Simulation summary

Task: estimate the r2SCAN meta-GGA result for CaPtAgGe2 (I-4m2) (remark: without LO-TO splitting).
Answer: highest zone-center phonon frequency 238 cm⁻¹

Q: What does DFT (PBEsol) give for Si5CGe4 (R3m) (remark: without LO-TO splitting)?
A: The highest zone-center phonon frequency is 733 cm⁻¹.

Task: estimate the HSE06 hybrid DFT result for SrAuCuGe2 (I-4m2) (+2.25% biaxial strain in the (001) plane, other dimensions held) (remark: without LO-TO splitting).
Answer: highest zone-center phonon frequency 206 cm⁻¹

Q: What does GFN1-xTB (tight binding) give for RuO2 (P42/mnm) (-1.5% biaxial strain in the (110) plane) (remark: without LO-TO splitting)?
A: The highest zone-center phonon frequency is 567 cm⁻¹.
Experimentally, unstrained RuO2 (rutile, P42/mnm) has a highest zone-centre phonon of 716 cm⁻¹ (single crystal, B2g, highest of Raman-active modes only, Raman scattering).

Task: estimate the MACE-MPA-0 (machine-learned potential) result for Mg2In3GaO8 (#166) (remark: without LO-TO splitting).
Answer: highest zone-center phonon frequency 594 cm⁻¹

Q: What does r2SCAN meta-GGA give for Cs2PbCl2At2 (#139) (at 3 GPa) (remark: without LO-TO splitting)?
A: The highest zone-center phonon frequency is 187 cm⁻¹.

Q: What does r2SCAN meta-GGA give for scandium(III) selenide (Sc2Se3) (#15) (remark: without LO-TO splitting)?
A: The highest zone-center phonon frequency is 310 cm⁻¹.

Task: estimate the PET-OMAD-S (machine-learned potential) result for SrSn2S3 (#139) (remark: without LO-TO splitting).
Answer: highest zone-center phonon frequency 222 cm⁻¹

Q: What does r2SCAN meta-GGA give for α-germanium monotelluride (at 1.5 GPa) (remark: without LO-TO splitting)?
A: The highest zone-center phonon frequency is 149 cm⁻¹.
In experiments on GeTe (rhombohedral ferroelectric, R3m) at ambient pressure, the highest zone-centre phonon is 127 cm⁻¹ (Raman scattering).

Task: estimate the HSE06 hybrid DFT result for NaLiCd3O4 (#8) (remark: without LO-TO splitting).
Answer: highest zone-center phonon frequency 544 cm⁻¹

Q: What does r2SCAN meta-GGA give for ZnHgTi2O6 (#146) (+1.2% uniaxial strain along [0001]) (remark: without LO-TO splitting)?
A: The highest zone-center phonon frequency is 693 cm⁻¹.

Q: What does SevenNet-l3i5 (machine-learned potential) give for Y2BiO2 (#139) (remark: without LO-TO splitting)?
A: The highest zone-center phonon frequency is 493 cm⁻¹.

Task: estimate the DFT (PBEsol) result for V2Ga3 (C2/m) (remark: without LO-TO splitting).
Answer: highest zone-center phonon frequency 284 cm⁻¹

Q: What does DFT (PBEsol) give for Ag2CdSiSe4 (#121) (remark: without LO-TO splitting)?
A: The highest zone-center phonon frequency is 399 cm⁻¹.

Task: estimate the HSE06 hybrid DFT result for CaCdSn (#186) (on the lattice of SrCdSn) (remark: without LO-TO splitting).
Answer: highest zone-center phonon frequency 176 cm⁻¹

Q: What does HSE06 hybrid DFT give for L12 Fe3Pt (#221) (+3% biaxial strain in the (111) plane) (remark: doubtful: the cells may be in different spin or electronic states, so their differences needn't come from the stated change; without LO-TO splitting)?
A: The highest zone-center phonon frequency is 284 cm⁻¹.

Task: estimate the GFN1-xTB (tight binding) result for B4N2PAs (#156) (at 6 GPa) (remark: without LO-TO splitting).
Answer: highest zone-center phonon frequency 998 cm⁻¹

Task: estimate the DFT (PBEsol) result for Sc2RuNi (#225) (remark: without LO-TO splitting).
Answer: highest zone-center phonon frequency 273 cm⁻¹

Task: estimate the HSE06 hybrid DFT result for MnCoNiAl (#216) (remark: without LO-TO splitting).
Answer: highest zone-center phonon frequency 319 cm⁻¹

Q: What does SevenNet-l3i5 (machine-learned potential) give for WHfSi2 (Imm2) (remark: without LO-TO splitting)?
A: The highest zone-center phonon frequency is 388 cm⁻¹.

Q: What does PET-OMat-S (machine-learned potential) give for BaMg2AgZn (I4mm) (remark: without LO-TO splitting)?
A: The highest zone-center phonon frequency is 207 cm⁻¹.

Task: estimate the r2SCAN meta-GGA result for HfPdCuGe2 (#119) (remark: without LO-TO splitting).
Answer: highest zone-center phonon frequency 319 cm⁻¹

Q: What does r2SCAN meta-GGA give for V5Pd (#65) (-2.25% uniaxial strain along [001]) (remark: without LO-TO splitting)?
A: The highest zone-center phonon frequency is 295 cm⁻¹.

Task: estimate the PET-MAD-S 1.6 (machine-learned potential) result for K2HgSnSe4 (I-42m) (+1.5% biaxial strain in the (001) plane) (remark: without LO-TO splitting).
Answer: highest zone-center phonon frequency 232 cm⁻¹

Task: estimate the r2SCAN meta-GGA result for ZrNb2N (P4/nmm) (remark: without LO-TO splitting).
Answer: highest zone-center phonon frequency 528 cm⁻¹

Q: What does r²SCAN+D3(BJ)-ATM give for trigonal lithium hexafluorozirconate (remark: without LO-TO splitting)?
A: The highest zone-center phonon frequency is 583 cm⁻¹.

Task: estimate the DFT (PBEsol) result for Al5P2As3 (I-4m2) (remark: without LO-TO splitting).
Answer: highest zone-center phonon frequency 440 cm⁻¹

Task: estimate the DFT (PBEsol) result for ScNi2In (Fm-3m) (remark: without LO-TO splitting).
Answer: highest zone-center phonon frequency 247 cm⁻¹

Q: What does DFT-LDA give for AsAt3 (#148) (at 6 GPa) (remark: without LO-TO splitting)?
A: The highest zone-center phonon frequency is 203 cm⁻¹.

Q: What does r2SCAN meta-GGA give for Ga3Al3B2Sb8 (R3m) (remark: without LO-TO splitting)?
A: The highest zone-center phonon frequency is 565 cm⁻¹.

Q: What does r2SCAN meta-GGA give for Co2SbAsSe2 (#4) (remark: without LO-TO splitting)?
A: The highest zone-center phonon frequency is 301 cm⁻¹.

Q: What does HSE06 hybrid DFT give for thallium hafnium bromide (Tl2HfBr6) (#12) (remark: without LO-TO splitting)?
A: The highest zone-center phonon frequency is 200 cm⁻¹.